BiBr$_{3}$ in Pnma by r2SCAN+rVV10 → volume 31.5 Å³ per atom; vs experiment: BiBr3 (C2/m): volume 36.37 Å³/atom (diffraction)
MnHg$_{2}$K$_{2}$S$_{4}$ in C2/c by r2SCAN → volume 25.7 Å³ per atom
SnIrCe in P-62m by r2SCAN → volume 21.9 Å³ per atom
ThFeI$_{5}$Br in Cc by r2SCAN+U → volume 42.7 Å³ per atom